DFT results

Formula, Space group, Method, Result, measured
BiSeI, "Pnma, #62", r2SCAN+D4, formation energy -0.49 eV/atom, "formation enthalpy -102.7 kJ/mol (powder, 298 K, EMF of concentration cells)"
Mn3CoGe4, "R3, #146", r²SCAN, largest site-resolved magnetic moment 2.88 Bohr magnetons; μ_0M_s 0.90 T; absolute spin polarisation at the Fermi level 8 %; energy gain of the FM state over the most stable alternative spin configuration 18 meV per magnetic atom, -